DFT results

KCaAs [No. 129]; PBEsol (remark: without LO-TO splitting); highest zone-center phonon frequency 227 cm-1
Ga<sub>5</sub>AlN<sub>6</sub> [No. 65]; PBEsol (remark: without LO-TO splitting); highest zone-center phonon frequency 626 cm-1
V<sub>3</sub>C<sub>4</sub> [No. 71]; HSE06 (remark: without LO-TO splitting); highest zone-center phonon frequency 1060 cm-1
Cd<sub>2</sub>GeSiAs<sub>4</sub> [No. 82], under 3 GPa pressure; PET-OMat-S (machine-learned potential) (remark: without LO-TO splitting); highest zone-center phonon frequency 381 cm-1
Cu<sub>3</sub>Ni [No. 166]; PBEsol (remark: without LO-TO splitting); highest zone-center phonon frequency 280 cm-1
Cu<sub>2</sub>InAlO<sub>4</sub> [No. 10]; PET-OMAD-S (machine-learned potential) (remark: without LO-TO splitting); highest zone-center phonon frequency 699 cm-1
AlB2-type ZrB2 [P6/mmm], +1% biaxial strain in the (10-10) plane, other dimensions held; r2SCAN (remark: without LO-TO splitting); highest zone-center phonon frequency 768 cm-1
Pb<sub>4</sub>MgSe<sub>2</sub>Te<sub>3</sub> [No. 160]; r2SCAN (remark: without LO-TO splitting); highest zone-center phonon frequency 210 cm-1
PN<sub>2</sub>F<sub>5</sub> [No. 1], under 1.5 GPa pressure; rVV10 (remark: without LO-TO splitting); highest zone-center phonon frequency 2320 cm-1
CdZnSeTe [R3m], on the lattice of HgZnSeTe; r2SCAN (remark: without LO-TO splitting); highest zone-center phonon frequency 180 cm-1
ZrAgGa2 [P4/mmm], at 3 GPa; HSE06 (remark: without LO-TO splitting); highest zone-center phonon frequency 231 cm-1
BiInSb<sub>2</sub>S<sub>6</sub> [No. 8], under 4 GPa pressure; r2SCAN+D3(BJ) (remark: without LO-TO splitting); highest zone-center phonon frequency 313 cm-1
Ga<sub>3</sub>AlPAs<sub>3</sub> [No. 25], +1% (001) biaxial strain; PBEsol (remark: without LO-TO splitting); highest zone-center phonon frequency 409 cm-1
InN [No. 187]; PET-OMAD-S (machine-learned potential) (remark: without LO-TO splitting); highest zone-center phonon frequency 303 cm-1; vs experimental value: InN (F-43m): highest zone-centre phonon = 457 cm⁻¹ (film, Raman scattering)
CdTlF<sub>6</sub> [No. 2]; r2SCAN+D3(BJ) (remark: without LO-TO splitting); highest zone-center phonon frequency 469 cm-1
GaAl<sub>2</sub>BN<sub>4</sub> [No. 82], under 2 GPa pressure; PBEsol (remark: without LO-TO splitting); highest zone-center phonon frequency 795 cm-1
δ-WN [P-6m2], +3.6% shear strain between [1-100] and [11-20]; PBEsol (remark: without LO-TO splitting); highest zone-center phonon frequency 483 cm-1
full-Heusler MnCo<sub>2</sub>Ge, ε_[111] = +1.6%, uniaxial; MACE-MPA-0 (machine-learned potential) (remark: without LO-TO splitting); highest zone-center phonon frequency 232 cm-1
YPb<sub>2</sub> [No. 63], +1.5% (100) biaxial strain; PBEsol (remark: without LO-TO splitting); highest zone-center phonon frequency 149 cm-1
HfZrS<sub>3</sub>Te [No. 8], +1.5% (100) biaxial strain; rVV10 (remark: without LO-TO splitting); highest zone-center phonon frequency 291 cm-1
MgCd<sub>3</sub>Zn<sub>2</sub>Se<sub>6</sub> [No. 156], +2.4% (11-20) biaxial strain; PBEsol (remark: without LO-TO splitting); highest zone-center phonon frequency 295 cm-1
InAl<sub>4</sub>P<sub>4</sub>As [No. 160], uniaxially strained by +2% along [1-100], zero transverse strain; r2SCAN (remark: without LO-TO splitting); highest zone-center phonon frequency 464 cm-1
Ba<sub>2</sub>SrSeO<sub>6</sub> [No. 225]; r2SCAN (remark: without LO-TO splitting); highest zone-center phonon frequency 733 cm-1
MgAu<sub>5</sub>Al [No. 123]; PBEsol (remark: without LO-TO splitting); highest zone-center phonon frequency 309 cm-1
AuCuZnAl [No. 216]; HSE06 (remark: without LO-TO splitting); highest zone-center phonon frequency 232 cm-1
TaHf<sub>4</sub>VC<sub>3</sub> [No. 156]; PBEsol (remark: without LO-TO splitting); highest zone-center phonon frequency 616 cm-1
Ti<sub>4</sub>STe<sub>7</sub> [No. 156]; rVV10 (remark: without LO-TO splitting); highest zone-center phonon frequency 300 cm-1
IBr<sub>3</sub> [No. 2], under 2 GPa pressure; PET-OMAD-S+D3(BJ) (machine-learned potential) (remark: without LO-TO splitting); highest zone-center phonon frequency 227 cm-1
YbHgSn [No. 186], +2% (0001) biaxial strain; MACE-MPA-0 (machine-learned potential) (remark: without LO-TO splitting); highest zone-center phonon frequency 120 cm-1
TiPd<sub>2</sub> [No. 139], ε_[100] = +3%, uniaxial; HSE06 (remark: without LO-TO splitting); highest zone-center phonon frequency 215 cm-1
Ba<sub>2</sub>LaTaO<sub>6</sub> [No. 148], +2.4% (10-10) biaxial strain; r2SCAN (remark: without LO-TO splitting); highest zone-center phonon frequency 766 cm-1
LuTlSe2 [R-3m]; PBEsol (remark: without LO-TO splitting); highest zone-center phonon frequency 165 cm-1